Calculated properties

bismuth telluride (space group R3̄c, rhombohedral) by DFT (PBEsol) -> bulk modulus B0 41 GPa [experiment: Bi2Te3 (R-3m): bulk modulus 28.1 GPa (powder, equation-of-state fit below 3.2 GPa)]